Compound, Space group, Case, Method, Computed band-gap energy [eV], expt.
tetragonal ordered K₀.₅Rb₁.₅PtH₂, "P4̄m2, #115", -1.6% uniaxial strain along [100], hybrid DFT (HSE06), 2.8, -
orthorhombic F₅N₂Sb, "Immm, #71", -, DSH+SOC, 11.0, -
α-Ta2C, P-3m1, +0.8% biaxial strain in the (11-20) plane, hybrid DFT (HSE06), 0.0, "unstrained Ta2C (P-3m1): band gap 0 eV (a metal, no gap)"
3R-copper(I) gallium oxide, -, -, mTASK, 1.7, "band gap 2.55 eV (powder, optical absorption)"
Ga3Al2Sb5, I-4m2, -, r2SCAN+D3(BJ)+SOC, 0.7, "Al0.4Ga0.6Sb (alloy, F-43m): band gap 1.16 eV (300 K, cast ingot, p-type 8.6e17 to 2.8e18 cm-3, optical)"
LuBiO2S, P3m1, -, LC-ωPBE, 7.7, -
tetragonal AgAlGeSe₄, "I4̄, #82", -, DFT (PBEsol), 1.3, AgAlGeSe4 (phase not stated): optical gap 2.02 eV (298 K)
monoclinic ordered BCl₁.₅I₁.₅, "Pm, #6", at 1.5 GPa, r2SCANh, 3.8, -